Experiment gives CdS (F-43m) a highest zone-centre phonon of 246 cm⁻¹ (film, 4.1 nm, 100 K, in situ resonant Raman).
Task: estimate the DFT-LDA result for wurtzite cadmium(II) sulfide (space group P6₃mc) (+2.25% shear, axes [11-20] and [0001]) (remark: without LO-TO splitting).
Answer: highest phonon wavenumber at q = 0 (without LO–TO splitting) 307 cm-1

Task: estimate the GGA-PBEsol result for LaIn₂N₃ (space group P-3m1) (remark: without LO-TO splitting).
Answer: highest phonon wavenumber at q = 0 (without LO–TO splitting) 522 cm-1

Q: What does GGA-PBEsol give for aluminium tantalate (AlTaO₄) (space group I4₁/amd) (remark: without LO-TO splitting)?
A: The highest phonon wavenumber at q = 0 (without LO–TO splitting) is 960 cm-1.

Task: estimate the GGA-PBEsol result for YZnIn (space group Imma) (remark: without LO-TO splitting).
Answer: highest phonon wavenumber at q = 0 (without LO–TO splitting) 228 cm-1

Q: What does r²SCAN give for a 2D form of ordered Hf₀.₅Zr₀.₅Se₂ (remark: without LO-TO splitting)?
A: The highest phonon wavenumber at q = 0 (without LO–TO splitting) is 251 cm-1.

Task: estimate the MACE-MPA-0 (machine-learned potential) result for V₂ZrSi₂ (space group I4/mmm) (remark: without LO-TO splitting).
Answer: highest phonon wavenumber at q = 0 (without LO–TO splitting) 445 cm-1

Q: What does GFN1-xTB (tight binding) give for GeSi₃C₃Sn (space group P3m1) (remark: without LO-TO splitting)?
A: The highest phonon wavenumber at q = 0 (without LO–TO splitting) is 790 cm-1.

Task: estimate the GGA-PBEsol result for NaMgHBr₂ (space group P2/m) (remark: without LO-TO splitting).
Answer: highest phonon wavenumber at q = 0 (without LO–TO splitting) 1517 cm-1